Computed values

Calculations on inverse perovskite LiBaF3 (uniaxially strained by +1% along [001]) with GGA-PBEsol yield a strain energy Es of 0.303 meV atom⁻¹ and a uniaxial tensile stress (negative in compression) of 1.129 GPa.
With GGA-PBEsol, we obtain for zinc-blende AlP (space group F-43m) (uniaxially strained by +2% along [001]) a direction-averaged hole mass mh (harmonic mean) of 0.343 m_e, a strain energy Es of 2.139 meV atom⁻¹ and a uniaxial tensile stress (negative in compression) of 1.739 GPa.
Calculations on 2H-CuInO2 with WC yield a computed band gap Eg of 0.25 eV.
Calculations on AlBP2 (space group R3m) ((11-20) plane strained biaxially by -1%) with GGA-PBEsol yield a strain perpendicular to the (11-20) plane of 0.539 %.
Calculations on NbTaC2 (space group P4/nmm) with GGA-PBEsol yield a crystal density of 11.27 g/cm3, a mean nearest-neighbour distance of 2.212 angstrom, a cell length a of 3.142 angstrom, a cell parameter along the c axis of 8.896 angstrom and an average distance from the Nb site to its 6 nearest neighbors of 2.226 angstrom.
Calculations on Sr2NH (space group R-3m) (uniaxially strained by +2.4% along [11-20]) with r2SCAN+D4 yield a computed minimum direct band gap of 2.110 eV.
With GGA-PBE, we obtain for Ti2HfCN2 (space group I4/mmm) a N(E) within ~0.2 eV of EF of 0.370 states/eV per atom.
Calculations on LaScO3 (space group P-6m2) with DFT-LDA yield a direction-averaged hole mass mh (harmonic mean) of 1.458 m_e, a modulus of rigidity (Hill average) of 40.13 GPa, a Hill-averaged Young's modulus of 108.7 GPa, an elastic constant C11 of 164.1 GPa and an elastic constant C12 of 111.4 GPa.
Calculations on NiAs-type PdSb with PET-OMAD-S (machine-learned potential) yield a bulk modulus K of 112 GPa.
Calculations on zinc-blende BP (space group F-43m) ((111) plane strained biaxially by -1.5%) with GFN1-xTB (tight binding) yield a direction-averaged hole mass mh (harmonic mean) of 0.250 m_e, a strain energy Es of 7.190 meV atom⁻¹ and a half-trace of the in-plane stress tensor (compression negative) of -6.614 GPa.
In experiments on GeO2 (P42/mnm), the band gap is 4.68 eV (rutile). Calculations on rutile GeO2 (space group P42/mnm) (started as Pnnm) with HSE06 hybrid DFT yield a computed minimum direct band gap of 3.559 eV.
Calculations on ZnGeN2 (space group R-3m) (+2.4% equibiaxial strain in (0001), other strain components zero) with PET-OMat-S (machine-learned potential) yield a strain energy Es of 17.07 meV atom⁻¹ and a half-trace of the in-plane stress tensor (compression negative) of 10.93 GPa.
With r2SCAN meta-GGA, we obtain for ZrMoNb2N4 (space group P-6m2) an elastic constant C33 of 603.6 GPa, an elastic constant C44 of 139.0 GPa, a VRH Poisson's ratio of 0.273, a longitudinal wave speed cL in a polycrystal of 8.087 km/s, a polycrystalline transverse sound velocity of 4.518 km/s and an elastic Debye temperature θD of 677.6 K.
Experiment gives unstrained V (Im-3m) a volume of 13.85 Å³/atom (diffraction). With r2SCAN meta-GGA, we obtain for V (space group Im-3m) (-0.75% biaxial strain in the (110) plane) a volume of 13.2 Å³/atom.
With GGA-PBEsol, we obtain for Pb2MgS2Se (space group P-3m1) a modulus of rigidity (Hill average) of 30.82 GPa, a Hill-averaged Young's modulus of 79.42 GPa, an elastic constant C11 of 94.29 GPa, an elastic constant C12 of 41.77 GPa and an elastic constant C13 of 48.08 GPa.
With PET-MAD-S 1.6 (machine-learned potential), we obtain for β-Li3Sb (uniaxially strained by -0.5% along [111]) a strain energy Es of 0.117 meV atom⁻¹ and a uniaxial tensile stress (negative in compression) of -0.457 GPa.
With r2SCAN meta-GGA, we obtain for L12 LaPd3 (space group Pm-3m) an E_form of -0.83 eV per atom.
Calculations on TiSi3C4 (space group P-4m2) ((001) plane strained biaxially by +1%) with GGA-PBE yield an electron effective mass of 0.39 m_e.
With LAK, we obtain for hcp Re (space group P6_3/mmc) (at p = 2 GPa) a N(E) within ~0.2 eV of EF of 0.760 states/eV per atom and an average Fermi velocity of 5.696 10⁵ m/s.
Calculations on Ti2CN (space group P4/mmm) with GGA-PBE yield a volume of 9.8 Å³/atom.
Calculations on fcc Ir (uniaxially strained by +3.6% along [001]) with GFN1-xTB (tight binding) yield a strain energy Es of 16.91 meV atom⁻¹ and a uniaxial tensile stress (negative in compression) of 8.891 GPa.
With GGA-PBEsol, we obtain for ZnSiN2 (space group P3m1) (+2% biaxial strain in the (10-10) plane) a cell parameter along the c axis of 5.310 angstrom, a crystal density of 4.711 g/cm3, a mean nearest-neighbour distance of 1.785 angstrom, a shortest center-to-vertex distance in the N coordination polyhedron of 1.663 angstrom, a first-shell N bond distance (max.) of 2.141 angstrom and a strain perpendicular to the (10-10) plane of -1.261 %.
As measured, PbSe (Fm-3m) has a zone-centre TO phonon of 44 cm⁻¹ (300 K). Calculations on clausthalite (PbSe) with GGA-PBE (remark: without LO-TO splitting) yield a top zone-centre optical mode of 38 cm-1.
As measured, FeSe2 (Pnnm) has a formation enthalpy of -108.7 kJ/mol (powder, 298.15 K, assessed thermochemical data). With GGA-PBE, we obtain for marcasite-type FeSe2 (space group Pnnm) an E_form of -0.36 eV per atom.